Calculated properties

With GGA-PBE, we obtain for ZnSiO3 (Pmn21) an a-axis length of 2.941 angstrom, a unit-cell edge length b of 4.883 angstrom, a c-axis lattice parameter of 9.883 angstrom, a D_calc of 3.311 g cm⁻³ and a mean NN distance of 1.669 angstrom. Experiment gives ZnSiO3 (ilmenite, R-3) a density of 5.253 g/cm³ (X-ray density, powder X-ray diffraction).
Calculations on PdNi3SiGe3 (Pm) with GGA-PBEsol yield an a-axis length of 5.406 angstrom, a unit-cell edge length b of 3.430 angstrom, a c-axis lattice parameter of 5.826 angstrom, a D_calc of 8.123 g cm⁻³, a mean NN distance of 2.345 angstrom and a cell angle beta (conventional cell) of 90.20 deg.
With GGA-PBEsol, we obtain for Hf2WTi2C5 (R3m) (+1.5% [1-100] uniaxial strain) an a-axis length of 3.165 angstrom, a c-axis lattice parameter of 38.23 angstrom, a D_calc of 10.55 g cm⁻³, a mean NN distance of 2.196 angstrom, a shortest center-to-vertex distance in the W coordination polyhedron of 2.178 angstrom and a first-shell W bond distance (max.) of 2.205 angstrom.
Calculations on MoReS2Se2 (P3m1) with PBE+D3(BJ) yield an a-axis length of 3.183 angstrom, a c-axis lattice parameter of 12.42 angstrom, a D_calc of 7.681 g cm⁻³ and a mean NN distance of 2.438 angstrom.
With r²SCAN, we obtain for AuCu9In2 (Cmmm) (under an applied pressure of 6 GPa) an a-axis length of 5.245 angstrom, a unit-cell edge length b of 15.89 angstrom, a c-axis lattice parameter of 3.770 angstrom, a D_calc of 10.55 g cm⁻³, a mean NN distance of 2.611 angstrom and an average nearest-neighbor distance at the 12-coordinate Cu site of 2.646 angstrom.
Calculations on KMgP (P4/nmm) with GGA-PBEsol yield an a-axis length of 4.421 angstrom, a c-axis lattice parameter of 7.527 angstrom, a D_calc of 2.131 g cm⁻³, a mean NN distance of 2.877 angstrom, a shortest center-to-vertex distance in the Mg coordination polyhedron of 2.625 angstrom and a first-shell Mg bond distance (max.) of 2.625 angstrom. In experiments on KMgP (P4/nmm), a = 4.446, c = 7.544 Å.
With GGA-PBE, we obtain for Ta2TiCo9 (P-3m1) (+1.2% uniaxial strain along [0001]) an a-axis length of 5.100 angstrom, a c-axis lattice parameter of 6.332 angstrom, a D_calc of 10.95 g cm⁻³, a mean NN distance of 2.541 angstrom, a shortest center-to-vertex distance in the Ti coordination polyhedron of 2.550 angstrom and a first-shell Ti bond distance (max.) of 2.553 angstrom.
With GGA-PBE, we obtain for InGaSb2 (P3m1) (under an applied pressure of 0.5 GPa) an a-axis length of 4.512 angstrom, a c-axis lattice parameter of 7.451 angstrom, a D_calc of 5.411 g cm⁻³, a mean NN distance of 2.734 angstrom, a shortest center-to-vertex distance in the In coordination polyhedron of 2.811 angstrom and a first-shell In bond distance (max.) of 2.861 angstrom.
With GGA-PBE, we obtain for Ge3Si3N8 (Imm2) (-3% uniaxial strain along [100]) an a-axis length of 5.514 angstrom, a unit-cell edge length b of 5.696 angstrom, a c-axis lattice parameter of 8.151 angstrom, a D_calc of 5.373 g cm⁻³, a mean NN distance of 1.856 angstrom and a shortest center-to-vertex distance in the Ge coordination polyhedron of 1.850 angstrom.
Calculations on Ti7NiSi8 (Cm) (-1.5% (001) biaxial strain) with GGA-PBE yield an a-axis length of 9.775 angstrom, a unit-cell edge length b of 7.119 angstrom, a c-axis lattice parameter of 6.704 angstrom, a D_calc of 4.403 g cm⁻³, a mean NN distance of 2.439 angstrom and a shortest center-to-vertex distance in the Si coordination polyhedron of 2.360 angstrom.
With GGA-PBEsol, we obtain for NbMo5 (Cmmm) (+2% biaxial strain in the (001) plane) an a-axis length of 3.213 angstrom, a unit-cell edge length b of 4.561 angstrom, a c-axis lattice parameter of 13.10 angstrom, a D_calc of 9.906 g cm⁻³, a mean NN distance of 2.694 angstrom and a shortest center-to-vertex distance in the Mo coordination polyhedron of 2.676 angstrom.
Calculations on CsTiCl3 (P63/mmc) with GGA-PBE yield an a-axis length of 7.641 angstrom, a c-axis lattice parameter of 5.656 angstrom, a D_calc of 3.334 g cm⁻³ and a mean NN distance of 2.750 angstrom.
Calculations on Ag6AlSb (Pmm2) (+1% uniaxial strain along [010]) with GGA-PBE yield an a-axis length of 4.760 angstrom, a unit-cell edge length b of 6.101 angstrom, a c-axis lattice parameter of 5.120 angstrom, a D_calc of 8.888 g cm⁻³, a mean NN distance of 2.896 angstrom and a shortest center-to-vertex distance in the Al coordination polyhedron of 2.880 angstrom.
Calculations on Fe2Co3PtNi6 (Pm) (-1% (010) biaxial strain) with GGA-PBEsol yield an a-axis length of 4.939 angstrom, a unit-cell edge length b of 3.557 angstrom, a c-axis lattice parameter of 7.806 angstrom, a D_calc of 10.64 g cm⁻³, a mean NN distance of 2.419 angstrom and a shortest center-to-vertex distance in the Co coordination polyhedron of 2.398 angstrom.
Calculations on rhombohedral GaLaO3 (R-3c) with GGA-PBE yield an a-axis length of 5.595 angstrom, a c-axis lattice parameter of 13.46 angstrom, a D_calc of 7.006 g cm⁻³, a mean NN distance of 2.086 angstrom, a shortest center-to-vertex distance in the La coordination polyhedron of 2.412 angstrom and a first-shell La bond distance (max.) of 2.412 angstrom. Experimentally, GaLaO3 (R-3c) has a = 5.543, c = 13.433 Å (diffraction). Experimentally, GaLaO3 (perovskite, Pnma) has a density of 7.208 g/cm³ (from unit-cell volume).
Calculations on FeAs (P63/mmc) (initial space group P63/mmc) with GGA-PBEsol yield an a-axis length of 3.588 angstrom, a c-axis lattice parameter of 4.844 angstrom, a D_calc of 8.041 g cm⁻³, a mean NN distance of 2.400 angstrom and a smallest separation between any iron atom and another atom of 2.400 angstrom. Experimentally, FeAs (orthorhombic, Pnma) has a density of 7.85 g/cm³.
Calculations on SrHfO3 (R3m) (under an applied pressure of 5 GPa) with GGA-PBEsol yield an a-axis length of 5.751 angstrom, a c-axis lattice parameter of 7.059 angstrom, a D_calc of 7.740 g cm⁻³ and a volumetric change of -2.821 %. Measurements on SrHfO3 (orthorhombic perovskite, Pnma) at ambient pressure find a density of 7.6 g/cm³.
Calculations on 15R-SiC (R3m) (-1.2% biaxial strain in the (0001) plane) with GGA-PBEsol yield an a-axis length of 3.043 angstrom, a c-axis lattice parameter of 37.89 angstrom, a D_calc of 3.286 g cm⁻³, a mean NN distance of 1.869 angstrom, a shortest center-to-vertex distance in the C coordination polyhedron of 1.868 angstrom and a first-shell C bond distance (max.) of 1.892 angstrom. Measurements on unstrained SiC (15R, R3m) find a = 3.07 Å (298 K) and a density of 3.21 g/cm³.
Calculations on Nd2Cr15Ga2 (R-3m) with GGA-PBE yield an a-axis length of 8.478 angstrom and a c-axis lattice parameter of 12.99 angstrom.
Calculations on BaCaTi2O6 (Imm2) with GGA-PBE yield an a-axis length of 5.654 angstrom, a unit-cell edge length b of 7.848 angstrom, a c-axis lattice parameter of 5.807 angstrom, a D_calc of 4.758 g cm⁻³ and a mean NN distance of 2.016 angstrom.
With GGA-PBEsol, we obtain for YSc2InN4 (Pmmm) (+2% biaxial strain in the (100) plane) an a-axis length of 3.245 angstrom, a unit-cell edge length b of 4.765 angstrom, a c-axis lattice parameter of 6.597 angstrom, a D_calc of 5.693 g cm⁻³, a mean NN distance of 2.303 angstrom and a shortest center-to-vertex distance in the N coordination polyhedron of 2.287 angstrom.
With GGA-PBE, we obtain for HfNb2VC4 (R3m) (-0.5% biaxial strain in the (0001) plane) an a-axis length of 3.135 angstrom, a c-axis lattice parameter of 30.81 angstrom, a D_calc of 8.800 g cm⁻³, a mean NN distance of 2.201 angstrom, a shortest center-to-vertex distance in the Nb coordination polyhedron of 2.222 angstrom and a first-shell Nb bond distance (max.) of 2.237 angstrom.
Calculations on orthorhombic CaHfO3 (Pnma) with DFT-LDA yield an a-axis length of 5.662 angstrom, a unit-cell edge length b of 7.849 angstrom, a c-axis lattice parameter of 5.473 angstrom, a D_calc of 7.279 g cm⁻³ and a mean NN distance of 2.103 angstrom. As measured, it has a = 5.733, b = 7.98, c = 5.57 Å (powder, X-ray diffraction, on the paper's own axes).
Calculations on Dy2Co2Pt6As (Amm2) with GGA-PBE yield an a-axis length of 4.260 angstrom, a unit-cell edge length b of 17.64 angstrom and a c-axis lattice parameter of 5.193 angstrom.